First-principles data

compound & space group & case & theory & remark & result & experiment \\
\hline
Ti$_{4}$VCN$_{4}$ & R3m, #160 & - & DFT-r2SCAN & - & enthalpy of formation -1.6 eV/atom & - \\
Rh$_{3}$Zn$_{2}$Al & Cmmm, #65 & - & DFT-r2SCAN & - & G 98 GPa; E 253 GPa & - \\
Cr$_{3}$Al$_{2}$Ge$_{4}$ & C2, #5 & - & DFT-r2SCAN & - & enthalpy of formation 0.0 eV/atom & - \\
Cs$_{3}$CuSiTe$_{4}$ & P2$_{1}$/c, #14 & - & DFT-r2SCAN & - & magnetic moment per atom 0.0 μ_B/atom & - \\
Hf$_{2}$MoO$_{6}$ & Pbcn, #60 & - & r2SCAN+U & - & enthalpy of formation -3.2 eV/atom & - \\
Na2LuS2 & P-3m1 & - & DFT-r2SCAN & - & lowest plasma energy ħω_p over all polarisations 0.71 eV; middle principal plasma frequency normalised by the highest 1; flat-surface solar absorptance 75 %; visible light transmission (VLT) at 10 nm film thickness 87 %; plasmonic FOM (−Re ε/Im ε) at 633 nm 0.00; reflectance (633 nm) 8 % & - \\
CaTaSbO$_{6}$ & P312, #149 & - & DFT-HSE06 & - & magnetic moment per atom 0.0 μ_B/atom & - \\
TlPb$_{2}$Ni$_{2}$V$_{3}$O$_{12}$ & I4$_{1}$/acd, #142 & temperature: 300 & Boltzmann equation in PET-OMat, on a structure that the potential relaxed and DFT didn't & - & mean phonon thermal conductivity κ$_{ph}$ at 300 K from the Peierls-Boltzmann equation with a learned interatomic potential 0.86 W m-1 K-1; lattice thermal conductivity (LTC) along the highest-LTC direction, MLFF-based BTE, 300 K 0.93 W m-1 K-1; phonon thermal conductivity κ$_{ph}$ in the direction where it is lowest, from the Boltzmann equation with an ML potential at 300 K 0.71 W m-1 K-1; lattice thermal conductivity anisotropy ratio κ$_{max}$/κ$_{min}$ at 300 K (BTE, machine-learned potential) 1.30; κ$_{L}$,avg (300 K, isotopically pure, BTE, MLIP) 0.86 W m-1 K-1; mean frequency-normalised phonon linewidth at 300 K from MLIP-based Boltzmann transport 4.80 % & - \\
Bi$_{3}$Mg$_{2}$Ta$_{3}$O$_{14}$ & P1, #1 & gap: HSE06, wavelength: 193, period: 100, width: 30, height: 150 & an index that was given by hand & with an index that was given by hand & extinction ratio of the wire-grid polariser at a wavelength of 193 nm 59.5 dB; wire-grid polarizer transmittance at 193 nm 28 %; real part of the film's complex refractive index at 193 nm 2.21; imaginary part of the film's refractive index at 193 nm 1.18 & - \\
Be$_{2}$AsP & P2$_{1}$2$_{1}$2$_{1}$, #19 & - & DFT-r2SCAN & - & bulk modulus K 90 GPa & - \\
Nb$_{8}$MoC$_{9}$ & I4/mmm, #139 & - & DFT-r2SCAN & - & enthalpy of formation -0.5 eV/atom & - \\
ThCoSb (3 1 0) surface & F$\bar{4}$3m, #216 & non-spin-polarized & DFT-r2SCAN & - & specific surface energy 1.2 J/m^2 & - \\
CdTiO3 & R3c & - & r2SCANh & without LO-TO splitting & top zone-centre optical mode 810 cm^-1 & CdTiO3 (R-3): highest zone-centre phonon = 694 cm⁻¹ (powder, Raman spectroscopy) \\
InSBr & Pbca & - & DFT-HSE06 & - & calculated smallest direct gap 3.24 eV; mass density 3.51 g/cc; decomposition energy (negative if stable) 21 meV/atom & - \\
ScRh$_{2}$In & I4/mmm, #139 & - & DFT-r2SCAN & - & V/N 16 A^3/atom & - \\
Mo$_{2}$Ru & I4/mmm, #139 & - & r2SCAN, from the Fermi surface & - & mean plasma frequency 6.64 eV & - \\
tetragonal Cu$_{2}$CdGeSe$_{4}$ & - & - & DFT-r2SCAN & - & bulk modulus K 64 GPa & - \\
NaSc2S3 & P-3m1 & - & r2SCAN+rVV10, for the best-conducting or the mean polarisation & - & photon energy at which the imaginary part of the interband dielectric function reaches 1 (highest-conductivity polarization or polarization average) 1.06 eV; E$_{pl}$ of the lowest plasmon mode (best-conducting or average polarization) 1.70 eV & - \\
AlSnAsO$_{6}$ (11$\bar{2}$0) surface & P312, #149 & - & DFT-r2SCAN & - & specific surface energy 1.6 J/m^2 & - \\
ScHfB$_{4}$ (1 1 0) surface & Pmma, #51 & - & DFT-r2SCAN & - & specific surface energy 3.0 J/m^2 & - \\
CaLa$_{3}$Rh$_{4}$O$_{14}$ & Pmna, #53 & - & DFT-r2SCAN & - & V/N 13 A^3/atom & - \\
Nb$_{2}$V$_{4}$O$_{9}$ & P$\bar{3}$c1, #165 & temperature: 300, grain: 50, mass of: Nb, mass: 181.0 & Boltzmann equation in r2SCAN+U, with Nb's mass set to 181 & without scattering by spins & κ$_{ph}$ along b (300 K, Peierls–Boltzmann equation, r²SCAN+U, mass substitution on one element) 7.95 W m-1 K-1; r²SCAN+U Boltzmann transport lattice thermal conductivity κ$_{lat}$ along c at 300 K with one element assigned a different mass 7.78 W m-1 K-1; mean LTC at 300 K and 50 nm grain size from BTE calculations in r2SCAN with a Hubbard U correction after changing one element's atomic mass 3.29 W m-1 K-1 & - \\
K$_{5}$TeSe$_{2}$ & I4/m, #87 & - & DFT-r2SCAN & - & calculated Kane parameter E$_{p}$ for the transition across the lowest direct bandgap 0.00 eV & - \\
Ca$_{6}$Ta$_{7}$N$_{14}$ & R$\bar{3}$, #148 & - & DFT-r2SCAN & - & magnetic moment per atom 0.0 μ_B/atom & - \\